Sn3Pt2S8Se2 (P3m1) (-1.5% uniaxial strain along [11-20]) was studied in r²SCAN+D3(BJ), where its cell volume per atom equals 21.7 A^3/atom. Sc2TiAlC (P4/mmm) was studied in r²SCAN+SOC, where its cell volume per atom equals 16.9 A^3/atom. La3Al (Pm-3m, no. 221) was studied in PBEsol, where its cell volume per atom equals 29.2 A^3/atom. Within MS-B86bl, tetragonal lead titanate (-3.6% uniaxial strain along [100]) is found to have a cell volume per atom of 14.0 A^3/atom. Measurements on unstrained PbTiO3 (P4mm) find a volume of 12.63 Å³/atom (diffraction). Au2AgCuIn2 (P-4m2) was studied in PBEsol, where its cell volume per atom equals 20.5 A^3/atom. BaSrF2 (C2/m, no. 12) was studied in r2SCAN, where its cell volume per atom equals 28.4 A^3/atom. γ-indium monoselenide (R3m, no. 160) (at 3 GPa) was studied in PET-OMat-S+D3(BJ) (machine-learned potential), where its cell volume per atom equals 27.0 A^3/atom. Mg2Pb3S5 (R-3m) (-2% uniaxial strain along [1-100]) was studied in PBEsol, where its cell volume per atom equals 22.2 A^3/atom. LuSc3N4 (P-6m2) was studied in SevenNet-0 (machine-learned potential), where its cell volume per atom equals 14.1 A^3/atom. Within HSE03+SOC, Ta2NbSi (Ama2, no. 40) is found to have a cell volume per atom of 16.6 A^3/atom. NiCuAg2 (C2/m, no. 12) was studied in r2SCAN, where its cell volume per atom equals 14.2 A^3/atom. Within r²SCAN+D3(BJ), rock-salt zinc oxide is found to have a cell volume per atom of 9.6 A^3/atom. Measurements on ZnO (P63mc) find a volume of 11.90 Å³/atom (293 K, diffraction).